SevenNet-l3i5+D3(BJ) (machine-learned potential) predicts that rhombohedral Rh4SbAs3Se4 in R3 has a formation enthalpy of -0.62 eV/atom.

GGA-PBEsol gives tetragonal Fr2AsIBr4 in I4mm (in the Fr2PIBr4 lattice) a static εr of 7.9.

WC predicts that monoclinic HgRuSr2O6 in C2/m has an atomic volume of 13.8 Å^3/atom.

r²SCAN predicts that CaRhZn5 in P4/mmm has an atomic volume of 18.1 Å^3/atom.

HSE gives rhombohedral Al2Hf3B4 in R32 a formation enthalpy of -0.57 eV/atom.

vdW-DF-C09 predicts that tetragonal ordered FeNi2Mg0.5Hg0.5N in I4/mmm has a total magnetic moment per atom of 0.43 μB per atom.

GGA-PBEsol predicts that rhombohedral Al3RhS6 in R-3 (-0.8% [0001] uniaxial strain) (remark: without LO-TO splitting) has a highest-frequency Γ mode without LO–TO splitting of 399 cm^-1.

vdW-DF3-opt1 gives monoclinic Sn5GeSi3C3 in Cm (+2% (010) biaxial strain) a density of states within about 0.4 eV of the Fermi energy of 0.135 states/eV per atom.

BEEF-vdW gives tetragonal Pt3CaB in P4mm (in the LaPt3B lattice) a density of states within about 0.2 eV of the Fermi energy of 0.365 states/eV per atom.

HISS predicts that Ni2B in I4/mcm has a lowest zone-center optical phonon frequency (negative if imaginary) of 145.5 cm^-1.

HSE predicts that InB3N4 in P-43m (at 12 GPa) has a calculated min. direct gap of 4.713 eV.

HSE gives rhombohedral NbY6S12 in R-3 an atomic volume of 23.3 Å^3/atom.

r²SCAN gives tetragonal CuRb2KO2 in I4/mmm a ρ of 3.573 g/cc, a mean NN distance of 2.279 Å, a unit-cell parameter a of 5.721 Å, a c of 8.678 Å and an average of the 4 shortest interatomic distances from the Rb site of 2.887 Å.

GGA-PBEsol predicts that BaSr2Zn3O6 in C2 (at 1.5 GPa) has an atomic volume of 15.2 Å^3/atom.

GW (G₀W₀@r2SCAN) gives rhombohedral Ga4C3 in R-3m a calculated band-gap energy of 0.98 eV.

MN15-L gives orthorhombic PdRb2Te2 in Immm a calculated band-gap energy of 0.73 eV.

GGA-PBEsol predicts that chalcopyrite zinc tin arsenide (-0.5% (001) biaxial strain) has a calculated band-gap energy of 0.00 eV. When unstrained ZnSnAs2 (I-42d) is measured, the band gap is 0.7 eV (polycrystal, thermal gap from Arrhenius slope of high-temperature conductivity).

SCAN gives orthorhombic Cu5Au2Ag in Cmmm a density of states within about 0.4 eV of the Fermi energy of 0.265 states/eV per atom.

PET-MAD-S 1.6 (machine-learned potential) predicts that tetragonal ordered HgSn0.5Si0.5As2 in I-4 (-1% (001) biaxial strain) (remark: without LO-TO splitting) has a highest-frequency Γ mode without LO–TO splitting of 357 cm^-1.

GGA-PBEsol gives B2 rhodium aluminide (+1% (111) biaxial strain) a density of states within about 0.2 eV of the Fermi energy of 0.305 states/eV per atom, an average electron speed at the Fermi level of 5.271 10⁵ m/s, a strain energy per atom of 3.249 meV per atom and a half-trace of the in-plane stress tensor (compression negative) of 3.901 GPa.

TASK gives tetragonal V2ScLuO8 in I-4m2 a calculated band-gap energy of 3.71 eV.

GGA-PBEsol predicts that cubic Pb3CdSe4 in Pm-3m has a K0 of 56 GPa.

rVV10 predicts that trigonal TiZr2S3Se3 in P3m1 (remark: doubtful: the gap is so narrow that the bands may be inverted) has a mh* (harmonic average over directions) of 0.187 m0.

GGA-PBEsol gives tetragonal SnHfO4 in I41/amd a lowest zone-center optical phonon frequency (negative if imaginary) of 51.55 cm^-1.

GGA-PBEsol predicts that monoclinic NbYS4 in P2/c has an electron effective mass of 1.18 m0.

GGA-PBEsol gives rhombohedral Ge4MgSSe4 in R3m an electron effective mass of 0.23 m0.

N12 predicts that cubic SnCoSi in F-43m has a C44 of 36.50 GPa, a Poisson's ratio (Hill) of 0.365, a polycrystalline longitudinal sound velocity of 5.240 km s⁻¹, a vt (polycrystal) of 2.416 km s⁻¹ and a ΘD (elastic) of 324.1 K.

r²SCAN predicts that cubic Ge3N4 (germanium nitride) in I-43d has a lowest zone-center optical phonon frequency (negative if imaginary) of 152.9 cm^-1, a lattice thermal conductivity at room temperature, averaged over x, y and z of 80.61 W m-1 K-1 and an isotopically pure lattice thermal conductivity κ_pure at room temperature, averaged over x, y and z of 93.52 W m-1 K-1.

GGA-PBEsol gives L12 Pd3Fe an atomic volume of 14.0 Å^3/atom.

HSE predicts that cubic AlGaPd in F-43m has a density of states within about 0.2 eV of the Fermi energy of 0.315 states/eV per atom, an average electron speed at the Fermi level of 13.11 10⁵ m/s, a shear modulus (VRH average) of 26.85 GPa, a modulus of elasticity (Hill average) of 74.73 GPa, a C11 of 142.7 GPa and a C12 of 101.3 GPa.

AM05 gives tetragonal RuLiBr4 in I-4 an atomic volume of 34.3 Å^3/atom.

BEEF-vdW predicts that hexagonal LaKSe2 in P63/mmc (remark: without LO-TO splitting) has a highest-frequency Γ mode without LO–TO splitting of 189 cm^-1.